Calculated properties

Compound	Space group	Method	Mean atomic volume [Å^3/atom]	experimental value
La$_{3}$Sb$_{5}$O$_{12}$	I-43m	r²SCAN	17.5	-
MgNiF$_{6}$	R-3	r2SCAN+U+rVV10	10.7	-
Sr$_{2}$NiSi	P2$_{1}$/m	r²SCAN	27.0	-
Zr$_{3}$Te$_{4}$S$_{2}$	P3m1	r²SCAN	29.7	-
YZnSn	P63/mmc	r2SCAN+rVV10	22.8	-
Sr$_{2}$FeAl$_{3}$O$_{8}$	P2$_{1}$	r2SCAN+U	14.1	-
Ba$_{2}$ScUO$_{6}$	Fm-3m	r²SCAN	15.4	-
Y6UO12	R-3	HSE	14.0	-
LuPtGe	Pnma	r²SCAN	18.5	-
Y$_{4}$CdGa$_{3}$	Imm2	r²SCAN	24.7	-
LaGe	Pnma	GGA-PBEsol	25.9	LaGe (Cmcm): volume 26.46 Å³/atom (diffraction)
AsCl2F	Pnma	r²SCAN	26.3	-